Task: estimate the HSE06+D3 result for K2PdS2 in Immm.
Answer: net magnetization 0.0 μ_B/atom

Q: What does r2SCAN+U+V (U and V by linear response) give for FeF3 in P6/mmm (element: Fe)?
A: The r2SCAN+U+V max. site moment is 4.10 μB.

Task: estimate the r2SCAN+U+rVV10 result for MnNaF4 in C2/c, no. 15.
Answer: calculated smallest valence-to-conduction band separation at the same k-point 2.93 eV

Q: What does r2SCAN+U+rVV10 give for CoTl2I4 in P21, no. 4?
A: The volumetric mass density is 5.97 g/cc and the energy above the lowest-energy combination of other phases is -4 meV/atom.

Task: estimate the r2SCAN result for LuB2C in Pbam, no. 55.
Answer: volumetric mass density 8.59 g/cc, energy above the lowest-energy combination of other phases -27 meV/atom, atomization energy per atom 6.71 eV/atom and DOS(E_F) 0.18 per eV per atom

Q: What does r2SCAN give for TaMoBe4 in F-43m?
A: The net magnetization is 0.0 μ_B/atom.

Task: estimate the r2SCAN+rVV10 result for BePO3F in P21, no. 4.
Answer: volume 11 Å³ per atom

Q: What does PBE give for V4Zr2N3 in P-421m, no. 113?
A: The modulus of elasticity in shear is 110 GPa and the elastic modulus is 284 GPa.

Task: estimate the PBE result for MnPbCs4Te4 in I222, no. 23.
Answer: largest local moment 4.23 μB, magnetization 0.00 T and energy by which FM order is favored over the best competing order -1 meV per magnetic atom

Task: estimate the r2SCAN result for Pt2FeLi in Cmmm, no. 65.
Answer: net magnetization 0.0 μ_B/atom

Q: What does r2SCAN give for Li2MnSnSe4 in Pmn21?
A: The volumetric mass density is 4.10 g/cc, the energy above the lowest-energy combination of other phases is -5 meV/atom and the atomization energy per atom is 3.44 eV/atom.
Experiment gives Li2MnSnSe4 (orthorhombic) a density of 4.126 g/cm³ (calculated from X-ray cell).

Task: estimate the r2SCAN result for EuRhIn in Pnma.
Answer: net magnetization 2.3 μ_B/atom
In the lab, EuRhIn (Pnma) shows a saturation moment per atom of 2.233 μB (4 K, magnetisation at 5.5 T).

Q: What does r2SCAN+rVV10 give for HgIBr in P212121?
A: The volume is 35 Å³ per atom.

Task: estimate the r2SCAN result for GdEuAs in I4/mmm, no. 139.
Answer: formation enthalpy -1.1 eV/atom

Task: estimate the r2SCAN result for MnK4N3 in P-1, no. 2.
Answer: net magnetization 0.0 μ_B/atom

Task: estimate the PBE result for ScGeTe in P4/nmm, no. 129.
Answer: volumetric mass density 6.07 g/cc, atomization energy per atom 4.22 eV/atom and DOS(E_F) 0.52 per eV per atom

Q: What does r2SCAN+rVV10 give for NaOH·2H2O in I4mm, no. 107?
A: The volumetric mass density is 1.82 g/cc and the atomization energy per atom is 3.52 eV/atom.

Task: estimate the G₀W₀@r2SCAN result for KAlS2O8 in P-3, no. 147.
Answer: min. E_g^dir (G0W0, r2SCAN start) 10.10 eV and smallest vertical gap minus band gap by single-shot GW on r2SCAN orbitals 0.18 eV

Q: What does r2SCAN give for VTi2NaO6 in Amm2, no. 38 (remark: the magnetic order is undecided)?
A: The largest local moment is 1.40 μB, the magnetization is 0.19 T and the energy by which FM order is favored over the best competing order is 0.0 meV per magnetic atom.

Q: What does r2SCAN+rVV10 give for ThRb2I6 in Fm-3m, no. 225?
A: The volumetric mass density is 4.63 g/cc and the atomization energy per atom is 3.41 eV/atom.

Task: estimate the r2SCAN+D4 result for Se3S3Cl6 in R3, no. 146.
Answer: calculated smallest valence-to-conduction band separation at the same k-point 2.58 eV

Task: estimate the r2SCAN result for Sc2MgSe4 spinel.
Answer: calculated energy gap 1.5 eV
Experiment gives it a band gap of 2.3 eV (powder, optical absorption).

Q: What does r2SCAN give for Hg2LiO2 in C2/m, no. 12?
A: The net magnetization is 0.0 μ_B/atom.

Q: What does r2SCAN give for BiPbRh4Sb2 in Pm, no. 6?
A: The bulk elastic modulus is 119 GPa.

Task: estimate the PBE result for ScWC2 in P63/mmc.
Answer: volumetric mass density 9.42 g/cc, energy above the lowest-energy combination of other phases -59 meV/atom, atomization energy per atom 7.44 eV/atom and DOS(E_F) 0.75 per eV per atom

Q: What does PBE give for MgEu2 in I4/mcm, no. 140?
A: The volumetric mass density is 4.89 g/cc, the energy above the lowest-energy combination of other phases is 57 meV/atom, the atomization energy per atom is 1.81 eV/atom and the DOS(E_F) is 1.43 per eV per atom.

Q: What does HSE06 give for LaAgSe2 in P21/c, no. 14?
A: The calculated energy gap is 1.8 eV.

Task: estimate the r2SCAN result for LuBiTa2O8 in C2.
Answer: formation enthalpy -2.9 eV/atom

Task: estimate the r2SCAN+rVV10 result for Ca2OI2 in R-3m.
Answer: net magnetization 0.0 μ_B/atom

Task: estimate the r2SCAN result for FeSr3O5 in P4/mmm, no. 123.
Answer: formation enthalpy -2.6 eV/atom

Task: estimate the r2SCAN+U result for Cr3Ga2O8 in R-3m, no. 166.
Answer: volume 10 Å³ per atom

Task: estimate the r2SCAN result for PtIrCaB2 in F222, no. 22.
Answer: bulk elastic modulus 170 GPa